{"compound": "LaIr3Ga2", "space_group": "P6/mmm, No. 191", "method": "r2SCAN meta-GGA", "mean atomic volume [Å³/atom]": 18}
{"compound": "calcium tetraboride", "space_group": "P4/mbm, No. 127", "method": "DFT-LDA", "mean atomic volume [Å³/atom]": 10}
{"compound": "AgMgGaTe3", "space_group": "I-42d, No. 122", "method": "r2SCAN meta-GGA", "mean atomic volume [Å³/atom]": 32}
{"compound": "Ti4GeN2", "space_group": "Cmcm, No. 63", "method": "r2SCAN meta-GGA", "mean atomic volume [Å³/atom]": 12}
{"compound": "Ba2LuBiO6", "space_group": "R-3, No. 148", "method": "r2SCAN+rVV10", "mean atomic volume [Å³/atom]": 15}
{"compound": "Sr2GeN2", "space_group": "Cmce", "method": "r2SCAN meta-GGA", "mean atomic volume [Å³/atom]": 19, "measured": "Sr2GeN2 (P42/mbc): volume = 18.74 Å³/atom (diffraction)"}
{"compound": "La5Ga", "space_group": "C2/m", "method": "r2SCAN meta-GGA", "mean atomic volume [Å³/atom]": 34}
{"compound": "Mg4HgS5", "space_group": "R3m", "method": "r2SCAN+rVV10", "mean atomic volume [Å³/atom]": 23}